Simulation summary

At the PBEsol+SOC level, BeZn2Se2Te (P3m1) shows a hole effective mass (harmonic mean over directions) of 0.250 m0.

According to HSE06+D3(BJ), Sb8Se5STe6 (Cm) (-1.5% uniaxial strain parallel to [100]) has a calculated band gap E_g of 0.6 eV.

At the HSE06 hybrid DFT level, SrGaTaO5 (C2/c) shows a calculated band gap E_g of 5.2 eV.

At the r2SCAN meta-GGA level, Mn2Ni4PtPd (Pmmm) shows a lattice parameter a of 3.673 Å, a unit-cell parameter b of 3.695 Å, a unit cell dimension c of 7.379 Å, a density of 10.71 g/cm³, a mean distance to the closest neighbouring atom of 2.602 Å and a d_min(Pd–first shell) of 2.603 Å.

According to TM, Sn3Ge2 (Cm) ([100]–[010] shear strain: +1.2%) has an electronic DOS in a window of about ±0.2 eV centered on the Fermi energy of 0.431 states/eV per atom.

According to HSE06 hybrid DFT, Ba4BiO6 (R-3c) has an electronic DOS in a window of about ±0.4 eV centered on the Fermi energy of 0.227 states/eV per atom.

At the PET-MAD-S 1.6 (machine-learned potential) level, LaZnIn (P63mc) shows an E_f of -0.6 eV/atom.

At the DFT-LDA level, InGaSSe (Pmn21) ((001) in-plane biaxial strain of -2%) (remark: doubtful: it relaxed to a cell whose proportions differ from the given one's by over 8%) shows a conduction-band effective mass of 0.18 m0.

At the PET-OMat-S (machine-learned potential) level, Fe2Co2Si (R-3m) (remark: without LO-TO splitting) shows a highest phonon wavenumber at q = 0 (without LO–TO splitting) of 320 1/cm.

According to HSE06 hybrid DFT, FeAu2In (Pmmm) (+1.5% uniaxial strain parallel to [100]) has a magnetic moment per atom of 0.0 μB per atom.

According to GGA-PBEsol, Hf5In4Al (P4/mmm) has an electronic DOS in a window of about ±0.2 eV centered on the Fermi energy of 0.717 states/eV per atom.

According to vdW-DF3-opt2, HfSnS3Te (P3m1) has an E_f of -1.0 eV/atom.

According to PET-MAD-S 1.6 (machine-learned potential), Ag2GeS2Te (Imm2) has a lowest Γ-point phonon frequency excluding acoustic modes (imaginary reported as negative) of 26.97 1/cm.

According to rVV10, C5H10N2O7P2 (P-1) (remark: doubtful) has a conduction-band effective mass of 7.96 m0.

At the GGA-PBEsol level, γ-Ge3N4 (Fd-3m) shows a strong optical absorption onset E_onset at 10 μm⁻¹ of 3.752 eV, a reflectance at 589 nm of 22.39 %, an index of refraction n for 589 nm light of 2.796, an extinction coefficient at 589 nm of 0.003, an index of refraction n for 193 nm light of 3.279 and an extinction coefficient at 193 nm of 1.423. As measured, it has a refractive index of 2.4 (Brillouin scattering combined with laser ultrasonics).

According to HSE06 hybrid DFT, HfRh (Pmma) (using the NbRh cell parameters) has a calculated band gap E_g of 0.0 eV. When unstrained HfRh (phase not stated) is measured, the band gap is 0 eV (a metal, no gap).